La2Cu2In (P4/mbm, No. 127)
functional: r²SCAN+rVV10
volume: 23.9 Å3/atom
experiment: volume 24.39 Å³/atom (diffraction)

Fe6Ga2Al (Cm, No. 8)
functional: r2SCAN
maximum on-site magnetic moment: 2.69 μ_B
magnetization: 1.56 T
abs(P(E_F)): 14 %
energy advantage of parallel spin alignment over the best alternative arrangement: 66 meV per magnetic atom

Na5Mn2(CO3)2(PO4)2 (P-1, No. 2)
functional: r²SCAN+U
volume: 12.1 Å3/atom

Ag2CdGeTe4 (I-4, No. 82)
functional: r²SCAN+rVV10
ΔE_f: -0.17 eV atom⁻¹

Cs2NaGdCl6 double perovskite
functional: r2SCAN
shear modulus of elasticity: 12 GPa
E: 31 GPa

hexagonal VSi2(11-21)
functional: the study of adsorption in BEEF-vdW (on RPBE's structures)
BEEF-vdW ensemble uncertainty in the H adsorption energy: 0.06 eV
σ(E_ads) of CH3 from the BEEF-vdW ensemble: 0.11 eV
BEEF-vdW error estimate for the adsorption energy of H relative to that of CH3: 0.12 eV

Ga36Se35S (P3m1, No. 156)
functional: HSE06+D3
calculated E_g: 1.78 eV

CaRh3Si2(121) (Imma, No. 74)
functional: r2SCAN
work function Φ: 4.31 eV

RaZn2O3 (Immm)
functional: r2SCAN
volume: 13.8 Å3/atom

ZrCo2B2 (I4/mmm, No. 139)
functional: r2SCAN
total magnetic moment per atom: 0.00 Bohr magnetons per atom

Y5GaSe5 (C2/m, No. 12)
functional: r2SCAN
ΔE_f: -1.91 eV atom⁻¹

UZrC2 (R-3m, No. 166)
functional: r²SCAN+rVV10
maximum on-site magnetic moment: 0.74 μ_B
magnetization: 0.00 T
abs(P(E_F)): 0.00 %
energy advantage of parallel spin alignment over the best alternative arrangement: -11 meV per magnetic atom

Hg8Zn3FeTe12 (P1)
functional: r²SCAN+rVV10
density: 7.27 g/cm^3
energy relative to the most stable decomposition products: 20 meV atom⁻¹
atomization energy per atom: 2.14 eV atom⁻¹

Pb4Bi2Se7 (R-3m), neutral Se vacancy
functional: r²SCAN+rVV10
change in total cell magnetization due to one vacancy: 0.00 μ_B

YAl3N4 (Cm, No. 8)
functional: a fit to the RPA's screening (on r²SCAN's bands)
screening parameter: 1.36 Å⁻¹

BiPtTe (P213), (110) surface
functional: RPBE
work function Φ: 4.56 eV

Hf2GaSb3 (P-4m2, No. 115)
functional: r2SCAN
incompressibility: 101 GPa

HfVGe (P4/nmm)
functional: PBEsol
volume: 16.1 Å3/atom

V3Mo2O12 (Pbcn, No. 60)
functional: r2SCAN
density: 3.33 g/cm^3
energy relative to the most stable decomposition products: 34 meV atom⁻¹
atomization energy per atom: 5.84 eV atom⁻¹
density of states at the Fermi energy: 0.21 per eV per atom

Ta2Nb3C4(31-2) (C2/m, No. 12)
functional: r2SCAN
surface energy: 1.92 J/m^2

MnIr2 (Cm)
functional: r2SCAN
maximum on-site magnetic moment: 3.69 μ_B
magnetization: 0.00 T
abs(P(E_F)): 0.00 %
energy advantage of parallel spin alignment over the best alternative arrangement: -329 meV per magnetic atom

AuInSe2 (Fdd2, No. 43)
functional: HSE06
calculated E_g: 2.13 eV

Pb2Mn2CrO9 (P-1)
functional: r²SCAN+U
shear modulus of elasticity: 34 GPa
E: 88 GPa

Y4SnN3 (P63/mmc, No. 194)
functional: r²SCAN, with faces that a learned potential relaxed and DFT didn't
formation energy of a 5 nm nanoparticle from MLIP-relaxed slabs (no DFT relaxation): -1.414 eV atom⁻¹

Zr2PCl2 (P-3m1)
functional: r²SCAN+D4
incompressibility: 35 GPa

zinc-blende MgSe (F-43m)
functional: r²SCAN+rVV10
density: 3.30 g/cm^3
energy relative to the most stable decomposition products: 19 meV atom⁻¹
atomization energy per atom: 3.71 eV atom⁻¹
experiment: MgSe (phase not stated): cohesive energy 662 kJ/mol (heats of formation); MgSe (rock salt, Fm-3m): density 4.2 g/cm³

InAlO2 (Pbca)
functional: HSE06
calculated minimum direct energy gap: 1.18 eV
calculated band gap in the presence of spin-orbit coupling: 1.19 eV
density: 4.64 g/cm^3
energy relative to the most stable decomposition products: 200 meV atom⁻¹

Ca2H3Br (P-3m1, No. 164)
functional: DD-r²SCANH with spin-orbit coupling
smallest vertical gap relative to the band gap E_g, both from DD-r2SCANH: 0.29 eV

Sr2CeIrO6 (P21/c)
functional: r2SCAN
shear modulus of elasticity: 54 GPa
E: 144 GPa

MgHg4Te5 (I-4m2), (001) surface
functional: band alignment (HSE06, as a correction to r²SCAN+rVV10)
energy difference E_C − E(H⁺/H₂) at pH 7 (HSE06, vacuum scale): -0.45 eV
VBM offset below the O₂/H₂O redox level at pH 7 (HSE06): -0.18 eV
minimum HSE06 band-edge margin of the lowest-energy surface for straddling the water redox potentials at neutral pH: -0.45 eV

LaMgPd2Al (P4/nmm, No. 129)
functional: r2SCAN
density: 6.45 g/cm^3
energy relative to the most stable decomposition products: 18 meV atom⁻¹
atomization energy per atom: 4.26 eV atom⁻¹
density of states at the Fermi energy: 0.59 per eV per atom

Sr3Co2O6 (R-3c, No. 167)
functional: r²SCAN+rVV10
remark: the magnetic order is undecided
maximum on-site magnetic moment: 2.85 μ_B
magnetization: 0.00 T
energy advantage of parallel spin alignment over the best alternative arrangement: 0.0 meV per magnetic atom
experiment: saturation moment per atom 0.4091 μB (powder, in a saturating field, SQUID magnetometry)